We ran DFT-LDA on rhombohedral In₃GaSbAs₃ (space group R3m, rhombohedral) (biaxially strained by +1% in the (0001) plane) and found that its E_strain is 2.092 meV/atom and its direction-averaged in-plane stress σip (positive for tension) is 1.182 GPa. When SiO2 (space group Fd-3m) (-0.5% biaxial strain in the (111) plane) is calculated with DFT (PBEsol), the mean atomic volume is 17.0 Å³/atom. Experiment gives unstrained SiO2 (Fd-3m) a volume of 15.04 Å³/atom (diffraction). We ran DFT (PBE) on Zr2NbO6 (space group P-3m1) and found that its lattice parameter along the a axis is 3.582 Å, its lattice constant c is 8.774 Å, its ρ is 6.325 g/cm^3, its average distance from each atom to its closest neighbor is 2.177 Å, its minimum first-shell distance around Nb is 2.150 Å and its first-shell Nb bond distance (max.) is 2.175 Å. When monoclinic GaAlO₃ (space group C2/m, monoclinic) (+1.6% [100] uniaxial strain, lateral dimensions fixed) is calculated with CHGNet 0.3.0+D3(BJ) (machine-learned potential), the E_strain is 1.461 meV/atom and the uniaxial stress (tension positive) is 2.863 GPa. When cubic CdHg₃Se₄ (space group P-43m, cubic) (biaxially strained by -1% in the (001) plane) is calculated with DFT-LDA, the E_strain is 0.663 meV/atom and the direction-averaged in-plane stress σip (positive for tension) is -0.404 GPa. When monoclinic Ba₂SrTi₃O₉ (space group Pm, monoclinic) (biaxially strained by -0.8% in the (001) plane) is calculated with DFT (PBE), the electron band mass is 0.81 m₀. We ran PET-MAD-S 1.6 (machine-learned potential) on triclinic PtSn₃P₂ (space group P1, triclinic) (biaxially strained by -1.6% in the (001) plane) and found that its mean atomic volume is 22.7 Å³/atom. We ran DFT (PBEsol) on cubic sodium disulfide (space group Fm-3m, cubic) and found that its ΔEf is -0.29 eV atom⁻¹. Experiment gives NaS (P-62m) a formation enthalpy of -201.3 kJ/mol, or -1.043 eV/atom (298 K).